Crystal, Symmetry, System, experimental value, Method, Remark, Result
As2GeK2, "Ibam, no. 72", -, -, r²SCAN, -, E_form -0.52 eV per atom
Na2TeO3 (sodium tellurate(IV)), "P321, no. 150", -, -, DD-r2SCANH, -, calculated minimum direct energy gap 6.231 eV
InN4PZn2, "Pmn21, no. 31", -, -, PET-OMat-S (machine-learned potential), -, mean atomic volume 11.9 Å³ per atom
CuRh2W, "Pmmm, no. 47", -, -, PET-MAD-S 1.6 (machine-learned potential), -, E_form -0.14 eV per atom
CaLi2Pt, "P4/mmm, no. 123", -, -, HSE, -, C33 50.07 GPa; C44 14.81 GPa; Poisson's ratio (Hill) 0.274; longitudinal sound velocity v_l (polycrystalline) 3.506 km/s; polycrystalline transverse sound velocity 1.956 km/s; Debye temperature derived from elastic moduli 240.4 K
AlPd2Pt, "P4/mmm, no. 123", -, -, SG4, -, bulk modulus K 211 GPa
BeCd4Te5, "I-4, no. 82", -, -, GGA-PBEsol, -, hole effective mass (harmonic mean over directions) 0.198 m₀
Br4I2K2LiSc, "I4/m, no. 87", -0.75% biaxial strain in the (110) plane, -, PET-OMAD-S (machine-learned potential), -, strain energy 0.389 meV atom⁻¹; average in-plane stress (tensile positive) -0.275 GPa
CaLa, "P4/nmm, no. 129", -, -, LDA, -, E_form 0.03 eV per atom
2H-tungsten(IV) sulfide, "P63/mmc, no. 194", -, smallest direct gap = 1.97 eV (spectroscopic ellipsometry), mBEEF, -, calculated minimum direct energy gap 1.801 eV
AlCu, "Cmcm, no. 63", on the lattice of SnCu, -, GGA-PBEsol, -, "near-Fermi-level density of states (DOS, window half-width ≈ 0.2 eV) 0.439 states/eV per atom; average v_F 9.779 10⁵ m/s; unscreened plasma energy averaged over polarisation directions 8.874 eV; orientation-averaged ρλ product 7.025 10⁻¹⁶ Ω m²"
BiGe2Hg2P3, "C2, no. 5", -, -, LDA, -, E_form 0.09 eV per atom
β-silver aluminium oxide, -, +1.5% uniaxial strain along [001], -, GGA-PBEsol, -, lowest optical-branch frequency at the BZ center (negative for an imaginary mode) 47.38 cm^-1
MnTe5, "P2/m, no. 10", -, -, GGA-PBEsol, -, mean atomic volume 29.2 Å³ per atom
AsCu3S4, "P-43m, no. 215", -1% uniaxial strain along [110], -, r²SCAN, without LO-TO splitting, maximum zone-center phonon frequency (no LO-TO splitting) 327 cm^-1
ordered Rb0.5K1.5Po, "P-4m2, no. 115", -, -, GGA-PBEsol, -, isotropic shear modulus μ (Hill approximation) 5.77 GPa; VRH Young's modulus 14.99 GPa; highest phonon frequency at q = 0 for the cell used in the calculation 122.5 cm^-1; ΔE_mix vs. Fm-3m K2Po and Fm-3m Rb2Po 3.733 meV atom⁻¹; Poisson's ratio (Hill) 0.298; longitudinal sound velocity v_l (polycrystalline) 2.388 km/s